HSE06 predicts that Al3Ga3B2P8 (R3m, no. 160) has a calculated E_gap of 1.55 eV.

BLYP predicts that Al3InZn (Cm, no. 8) has a DOS within ~0.4 eV of E_F of 0.390 states/eV per atom.

r²SCAN+rVV10 predicts that TiNb2Mn3 (P4/mmm) (+1% uniaxial strain along [100]) has a magnetic moment of 0.09 μB/atom.

r2SCAN predicts that Sn2AlCuO6 (R3, no. 146) (pressurized to 16 GPa) (remark: without LO-TO splitting) has a top zone-centre optical mode of 755 1/cm.

r2SCAN predicts that AgAuCaSiGe (C222_1, no. 20) has a formation enthalpy of -0.41 eV per atom.

r2SCAN gives Ga3Cu2Sc (P6/mmm, no. 191) a calculated E_gap of 0.00 eV.

PBEsol predicts that Sr2GeO4 (P21/m) (remark: without LO-TO splitting) has a top zone-centre optical mode of 726 1/cm.

When PtCo (P4/mmm) is measured, the ordered moment is 1.7 μB (for Co, on a powder). HSEsol predicts that L10 PtCo (remark: doubtful: the cell isn't fully relaxed) has a DOS within ~0.2 eV of E_F of 0.221 states/eV per atom, a spin polarisation near the Fermi level of -26.96 % and a largest atomic spin magnetic moment of 2.459 μ_B.

PET-OMat-S (machine-learned potential) gives Zn2Cd2S3Se (Pmm2, no. 25) an atomic volume of 23.9 Å^3/atom.

HSE06 gives In3BP3Sb (P3m1, no. 156) a calculated E_gap of 0.00 eV.

HSE06 gives Au2CuSb2Sn (R3m, no. 160) a DOS within ~0.2 eV of E_F of 0.261 states/eV per atom.

PET-OMat-S (machine-learned potential) predicts that Zr3TaC2N2 (R-3m) (-1.5% biaxial strain in the (0001) plane) has an atomic volume of 11.9 Å^3/atom.

MACE-MPA-0 (machine-learned potential) gives Ta2SrBa3O9 (P-3m1, no. 164) a lowest zone-center optical phonon frequency (negative if imaginary) of -86.50 1/cm.

Experiment gives ZrSi (Cmcm) a volume of 17.49 Å³/atom (diffraction). MS2 predicts that ZrSi (Fm-3m, no. 225) has an atomic volume of 19.5 Å^3/atom.

r2SCAN gives Cu8Al (I4/mmm) an a of 7.642 Å, a cell length c of 3.613 Å, a density of 8.426 g/cm3 and an average nearest-neighbour interatomic distance of 2.534 Å.

PBEsol gives MgTiIrAl (F-43m) (+0.8% biaxial strain in the (001) plane) an atomic volume of 14.9 Å^3/atom.

r²SCAN+rVV10 predicts that Cs2Cd2BrCl5 (Cm) (remark: doubtful) has a directionally averaged hole effective mass (harmonic mean) of 2.366 mₑ.

PBEsol predicts that PbTa2O6 (C2/m) has a formation enthalpy of -2.53 eV per atom.

r²SCAN+D3(BJ) gives CaGeO3 perovskite (Pnma, no. 62) a lowest zone-center optical phonon frequency (negative if imaginary) of 151.8 1/cm, a direction-averaged optical dielectric constant of 4.046 and a directionally averaged long-wavelength refractive index of 2.011.

LDA predicts that zinc-blende SiGe (uniaxial strain ε = +1.2% along [001]) has a strain-induced change in total energy of 1.066 meV atom⁻¹ and a longitudinal stress in uniaxial tension (+) or compression (−) of 1.384 GPa.

When Bi2S3 (Pnma) is measured, the volume is 25.35 Å³/atom (diffraction). rVV10 predicts that orthorhombic Bi2S3 has an atomic volume of 26.0 Å^3/atom.

HISS gives ThCs2BrCl4I (I4mm, no. 107) a calculated E_gap of 5.47 eV.

HSE06 predicts that antiperovskite PtMn3N (Pm-3m, no. 221) (keeping the Mn3CuN lattice) has a magnetic moment of 2.40 μB/atom.

PET-MAD-S 1.6 (machine-learned potential) predicts that Al4CuW (I4/mmm, no. 139) (remark: without LO-TO splitting) has a top zone-centre optical mode of 378 1/cm.